tetragonal SiC3 (space group P-4m2, #115)
functional: GFN1-xTB (tight binding)
bulk modulus: 314 GPa

cubic SnGe3Te4 (space group Pm-3m, #221)
functional: PET-MAD-S 1.6 (machine-learned potential)
bulk modulus: 44 GPa
expt.: SnGe3Te4 (alloy, R3m): bulk modulus 34 GPa (resonant ultrasound spectroscopy at room temperature)

orthorhombic Ga2Co5FeTi4 (space group Amm2, #38)
functional: SevenNet-0 (machine-learned potential)
bulk modulus: 171 GPa

rhombohedral AlInS3 (space group R3c, #161)
functional: PET-OMat-S+D3(BJ) (machine-learned potential)
bulk modulus: 86 GPa

tetragonal YLa3O4I4 (space group I4mm, #107)
functional: MACE-MPA-0+D3(BJ) (machine-learned potential)
bulk modulus: 36 GPa

orthorhombic Pb4Pd (space group Ccce, #68)
functional: PET-MAD-S 1.6 (machine-learned potential)
bulk modulus: 41 GPa

CdTiCl6 (space group C2)
functional: PET-MAD-S 1.6+D3(BJ) (machine-learned potential)
bulk modulus: 15 GPa

trigonal AlGaNP (space group P3m1, #156)
functional: PET-OMat-S (machine-learned potential)
bulk modulus: 105 GPa

SiSn (space group Fm-3m)
functional: r²SCAN
bulk modulus: 74 GPa

monoclinic Ga2In5Al3As10 (space group Pm, #6)
functional: PET-MAD-S 1.6+D3(BJ) (machine-learned potential)
bulk modulus: 63 GPa

orthorhombic Al2Cl3F3 (space group Fmmm, #69)
functional: SevenNet-l3i5 (machine-learned potential)
bulk modulus: 73 GPa

tetragonal Hg2CdZnI8 (space group I-42m, #121)
functional: PET-OMAD-S+D3(BJ) (machine-learned potential)
bulk modulus: 20 GPa

trigonal Zn3Hg3Se3Te2S (space group P31m, #157)
functional: PBE+D3(BJ)
bulk modulus: 56 GPa

cubic Cd4TeSe3 (space group P-43m, #215)
functional: PET-MAD-S 1.6 (machine-learned potential)
bulk modulus: 44 GPa

rhombohedral HgCdSTe (space group R3m, #160)
functional: GGA-PBEsol
bulk modulus: 48 GPa

Ir3Te5Se (space group Cm)
functional: PET-OMat-S (machine-learned potential)
bulk modulus: 85 GPa

tetragonal Pb3S2Se (space group I4/mmm, #139)
functional: GGA-PBEsol
bulk modulus: 57 GPa

monoclinic Bi3SbS4Br4 (space group Pm, #6)
functional: PET-OMat-S+D3(BJ) (machine-learned potential)
bulk modulus: 24 GPa

monoclinic Li3PSe3S (space group Cm, #8)
functional: SevenNet-0+D3(BJ) (machine-learned potential)
bulk modulus: 25 GPa

monoclinic Ag4Mg2SiGeTe8 (space group C2, #5)
functional: MACE-MPA-0 (machine-learned potential)
bulk modulus: 35 GPa

cubic Co (space group Fm-3m, #225)
functional: r²SCAN
bulk modulus: 216 GPa
expt.: bulk modulus 182 GPa (300 K)

MgCdZn2O4 (space group Pm)
functional: GGA-PBE
bulk modulus: 114 GPa

chalcopyrite GaAgTe2
functional: LDA
bulk modulus: 58 GPa
expt.: bulk modulus 41.2 GPa (by x-ray diffraction under pressure, on a powder)

L12 Cu3Al
functional: EAM (force field)
bulk modulus: 155 GPa